{"formula": "BIBO (bismuth triborate)", "xc": "r²SCANh", "mean atomic volume [Å3/atom]": 11.3, "experiment": "volume 11.13 Å³/atom (diffraction)"}
{"formula": "HfZr3C2", "sg": "R-3m", "xc": "r²SCAN", "mean atomic volume [Å3/atom]": 17.1}
{"formula": "Mg2Zn3SeS4", "sg": "I-4m2", "xc": "r²SCAN+rVV10", "mean atomic volume [Å3/atom]": 21.2}
{"formula": "Pd4PbGeAs2", "sg": "Pm, No. 6", "xc": "r²SCAN+rVV10", "mean atomic volume [Å3/atom]": 17.8}
{"formula": "nickel ultraphosphate", "sg": "P-1, No. 2", "xc": "r²SCAN+U", "mean atomic volume [Å3/atom]": 12.2, "experiment": "volume 12.17 Å³/atom (diffraction)"}
{"formula": "Ba2NbN3", "sg": "C2/c", "xc": "r²SCAN+rVV10", "mean atomic volume [Å3/atom]": 19.9}
{"formula": "magnesium zirconate", "sg": "R32, No. 155", "xc": "r²SCAN+rVV10", "mean atomic volume [Å3/atom]": 11.6}
{"formula": "Sr8CaHg7S16", "sg": "P-1, No. 2", "xc": "HSEsol", "mean atomic volume [Å3/atom]": 25.8}
{"formula": "LaScSb", "sg": "I4/mmm, No. 139", "xc": "GGA-PBEsol", "mean atomic volume [Å3/atom]": 27.6}
{"formula": "Ti3Pd12Cd", "sg": "P4/mmm", "xc": "r²SCAN", "mean atomic volume [Å3/atom]": 15.1}
{"formula": "Nb2Se3", "sg": "P2_1/m, No. 11", "xc": "r²SCAN", "mean atomic volume [Å3/atom]": 20.6, "experiment": "volume 20.02 Å³/atom (diffraction)"}
{"formula": "Ra8In8O19", "sg": "Cm, No. 8", "xc": "HSE06", "mean atomic volume [Å3/atom]": 18.0}